orthorhombic Na₂Al₂SeS₃ (space group Fmm2) by r2SCAN → formation energy per atom -1.33 eV per atom
monoclinic W₇ReAlSi₃ (space group C2) by r2SCAN → formation energy per atom -0.10 eV per atom
hexagonal MgSe (space group P6₃/mmc) by HSE06 → formation energy per atom -1.37 eV per atom [measured: MgSe (phase not stated): formation enthalpy -65.2 kcal/mol (298 K)]
monoclinic CdZnOF₂ (space group Cc) by rev-vdW-DF2 → formation energy per atom -1.87 eV per atom
tetragonal CaPd₂Zn₂ (space group I4/mmm) by r2SCAN → formation energy per atom -0.56 eV per atom
TiN by r²SCAN+rVV10 → formation energy per atom -2.02 eV per atom [measured: formation enthalpy -80 kcal/mol (298 K)]
trigonal Mg₂Cd₂Ta₂O₉ (space group P3̄c1) by r2SCAN → formation energy per atom -2.63 eV per atom
tetragonal PdAu₄ (space group I4/m) by r2SCAN → formation energy per atom -0.07 eV per atom
rhombohedral Ba₂C₆As (space group R3̄m) by r²SCAN+rVV10 → formation energy per atom -0.44 eV per atom
Li4PaAgSi3 (space group Pmm2) by r2SCAN → formation energy per atom -0.29 eV per atom
B2 RhGa (space group Pm3̄m) by r2SCAN → formation energy per atom -0.73 eV per atom [measured: formation enthalpy -146 kJ/mol (give or take 0.024, by direct synthesis calorimetry)]
trigonal Zr₂NbTc₃ (space group P3̄m1) by r²SCAN+rVV10 → formation energy per atom -0.41 eV per atom
tetragonal LaAg₂Si₂ (space group I4/mmm) by r2SCAN → formation energy per atom -0.49 eV per atom
trigonal RbTaO₂(OH)₂ (space group P31m) by PBE0 → formation energy per atom -2.07 eV per atom
trigonal Rb₂PdC₂ (space group P3̄1m) by r2SCAN → formation energy per atom -0.03 eV per atom
trigonal CdGeO₃ (space group P3̄1c) by HSE06 → formation energy per atom -1.47 eV per atom